Simulation summary

rutile-type CrO2, (001) surface, 7.3 Å slab / WC / maximum local spin moment: 2.690 Bohr magnetons
wurtzite HgTe, (10-10) surface, 15.9 Å slab / PBEsol / electron affinity (EA): 4.63 eV [lab value: HgTe (F-43m): electron affinity = 5.5 eV]
Pb2SSe (R-3m) / PBEsol / computed minimum direct energy gap: 0.359 eV [lab value: PbS0.5Se0.5 (alloy, Fm-3m): band gap = 0.33 eV (300 K)]
Mo1 Se1 Te1 (Pm), Br incorporated on the Se sublattice (site 1 of 4), substitution level 1/8 / PET-MAD-S 1.6 (machine-learned potential) (remark: doubtful: it includes the strain energy of another functional's geometry) / ΔE_sub: -0.44 eV
TiSnS4 (P2/m) / vdW-DF / volume: 23.7 Å^3/atom
GeSb2Te4 (R3m) / rev-vdW-DF2 / a-axis lattice constant: 4.282 Å / c: 41.21 Å
Ge1 O8 Si1 Zr2 (I-4) / HSE06@PBE / computed energy gap: 6.03 eV
Hf4 S5 Se7 Zr2, free-standing 2D crystal / RPBE (remark: doubtful: it includes the strain energy of another functional's geometry) / enthalpy of mixing from the two-dimensional end members Hf2ZrS6 and Hf2ZrSe6 of the same structure type: -0.876 meV atom⁻¹
Al4 Cu1 Pt1 (I422), (100) surface, 9.2 Å slab / r2SCAN / computed energy gap: 0.00 eV
CaCu5-type LaNi5 / PBE / a-axis lattice constant: 4.998 Å / c: 3.985 Å [lab value: a = 5.015, c = 3.987 Å (CaCu5 type)]
normal spinel Mg2SnO4 (Fd-3m), neutral Mg-site vacancy, 28-atom supercell, referenced to the pure elements / PBEsol / defect formation energy: 9.38 eV
Ge1 Ni1 Pd1 (P4/nmm), neutral Ge-site vacancy, 24 atoms/cell / r²SCAN+rVV10 / average DOS within approximately ±0.4 eV of the Fermi level: 0.375 states/eV per atom